When Fe7Pd9 in I4/mmm, No. 139 (+1% biaxial strain in the (110) plane, other dimensions held) is calculated with DFT-r2SCAN (remark: not the ground state), the density of states within about 0.4 eV of the Fermi level is 0.943 states/eV per atom, the spin polarisation near the Fermi level is -17.18 %, the largest spin moment on one atom is 3.454 μB, the energy relative to the unstrained cell is 3.202 meV/atom and the mean in-plane stress, positive in tension is 3.604 GPa.
When lacunar spinel Ti4GaS8 is calculated with MS0, the density of states within about 0.4 eV of the Fermi level is 0.617 states/eV per atom.
When NbMnFeGa in P-43m, No. 215 (on the lattice of VMnFeGa) is calculated with DFT-r2SCAN (remark: doubtful: the cells may be in different spin or electronic states, so their differences needn't come from the stated change), the density of states within about 0.4 eV of the Fermi level is 0.678 states/eV per atom, the spin polarisation near the Fermi level is -18.97 % and the largest spin moment on one atom is 2.736 μB.
We ran rev-vdW-DF2 on HfZr2TiTe8 in P2/m, No. 10 (at 4 GPa) and found that its density of states within about 0.4 eV of the Fermi level is 0.376 states/eV per atom.
We ran DFT-r2SCAN on NbVReMoB4 in Amm2, No. 38 (+1% biaxial strain in the (100) plane) and found that its density of states within about 0.4 eV of the Fermi level is 0.424 states/eV per atom, its energy relative to the unstrained cell is 3.842 meV/atom and its mean in-plane stress, positive in tension is 5.947 GPa.
When MgCdCu3Sn in P63mc is calculated with PBEsol+D3, the density of states within about 0.4 eV of the Fermi level is 0.230 states/eV per atom.
We ran DFT-r2SCAN on CrTe in I-4m2 (remark: not the ground state) and found that its density of states within about 0.4 eV of the Fermi level is 0.363 states/eV per atom, its largest spin moment on one atom is 3.821 μB and its orbital moment of the most magnetic element is 0.021 μB. Measurements on CrTe (NiAs type, P63/mmc) find an ordered moment of 2.45 μB (for Cr).
We ran OFR2 on V4Pd5Pt3 in C2, No. 5 (+4.5% biaxial strain in the (001) plane) and found that its density of states within about 0.4 eV of the Fermi level is 0.860 states/eV per atom.
When FeNi3 in I4/mmm is calculated with DFT (LDA) (remark: not the ground state; doubtful), the density of states within about 0.4 eV of the Fermi level is 1.422 states/eV per atom, the largest spin moment on one atom is 2.553 μB, the magnetocrystalline anisotropy (positive for an easy axis) is 0.036 meV/atom, the magnetocrystalline anisotropy per volume (positive for an easy axis) is 0.566 MJ/m³ and the orbital moment of the most magnetic element is 0.063 μB. As measured, FeNi3 (Pm-3m) has an ordered moment of 2.75 μB (for Fe, neutron diffraction). As measured, FeNi3 (Pm-3m) has a magnetic anisotropy constant of -0.0025 MJ/m³ (K1, atomically ordered).
We ran PBEsol+D3(BJ) on GaTeS in P21/c, No. 14 (remark: doubtful) and found that its density of states within about 0.4 eV of the Fermi level is 0.187 states/eV per atom.
When TaRh in Pmma is calculated with DFT-PBEsol, the density of states within about 0.4 eV of the Fermi level is 0.807 states/eV per atom.
When CrZn3 in I4/mmm, No. 139 (spins ferromagnetic) is calculated with DFT (LDA), the density of states within about 0.4 eV of the Fermi level is 0.601 states/eV per atom, the spin polarisation near the Fermi level is -0.06 % and the largest spin moment on one atom is 2.322 μB.